Compound  Space group  System  Theory  Remark  Result  measured
Co7In  Fm-3m  on the lattice of Rh7In  HSEsol  -  mean density of states in a window of roughly ±0.2 eV centred on E_F 0.486 states/eV per atom; spin polarization near the Fermi level -63.96 %; largest single-site spin moment (m_max) 2.040 Bohr magnetons  -
Ag2BiCl6Tl  R3  -  LDA  doubtful  m_h* (harmonic average over directions) 1.166 m_e  -
Ni3Si2Zn  P6/mmm  -  r2SCAN  -  bulk resistivity × MFP, c direction 6.173 10⁻¹⁶ Ω m²  -
AlBBa2MgO6  R3m  -  HSE06+BSE  -  E_b (lowest direct exciton) 0.669 eV; BSE refractive index at 589 nm 1.944  -
Si2Te5  C2/m  -  HSE06  doubtful: it includes the strain energy of another functional's geometry  enthalpy of formation 0.11 eV atom⁻¹  -
wurtzite BeO  P6_3mc  -  PET-OMAD-S (machine-learned potential)  -  average volume per atom 6.9 Å³/atom  volume 6.90 Å³/atom (diffraction)
F6SrZn2  C2/m  +1.2% biaxial strain in the (001) plane  PBEsol  -  softest optical mode frequency at q = 0 (negative if unstable) 73.74 cm⁻¹; ε_∞ (isotropic average) 2.276; static refractive index n(0) averaged over directions 1.509  -
Al3Ir2Rh  Cmmm  -  PBEsol  doubtful: the average over energy may be far from the value at the Fermi level itself, and can even change the other way  mean density of states in a window of roughly ±0.2 eV centred on E_F 0.330 states/eV per atom  -
LiTlC  F-43m  -  PBEsol  -  polycrystalline longitudinal elastic wave velocity v_l 4.229 km s⁻¹; transverse elastic wave velocity in the polycrystal 2.538 km s⁻¹; θ_D from the mean sound velocity 346.9 K  -
Mg2Pd3Sn2  R3m  -  LDA  -  enthalpy of formation -0.68 eV atom⁻¹  -
MgScZr2N  P4/mmm  -  PBEsol  -  softest optical mode frequency at q = 0 (negative if unstable) 182.4 cm⁻¹; phonon-limited basal-plane resistivity at 300 K 24.56 uOhm cm; e-ph resistivity at 300 K (I ∥ c) 19.22 uOhm cm; electron-phonon coupling constant λ 0.269; average distance an electron travels between collisions at 300 K 7.530 nm  -
Zn4Se3Te  Cm  -  r2SCAN  -  effective mass of electrons 0.13 m_e  -